Simulation summary

According to HSE06, cubic CaF₂ has a calculated smallest valence-to-conduction band separation at the same k-point of 9.62 eV. In the lab, it shows a smallest direct gap of 12.1 eV (far-UV reflectance). According to optB88-vdW, tetragonal BaC₂ has a cell volume per atom of 22.8 Å³/atom. At the revPBE+D3 level, rhombohedral NiS (remark: D3 may have made this false) shows a formation energy from the elements of -0.48 eV/atom. When NiS (R3m) is measured, the formation enthalpy is -82 kJ/mol (millerite, 298.15 K). According to QSGW, scheelite-type BaMoO₄ in I4₁/a (structure relaxed at the r²SCAN level) has a calculated energy band gap of 7.74 eV. Experimentally, it has an optical gap of 4.5 eV (scheelite, powder, ball-milled 5 h at 500 rpm, crystallite size 24 nm, UV-Vis absorption).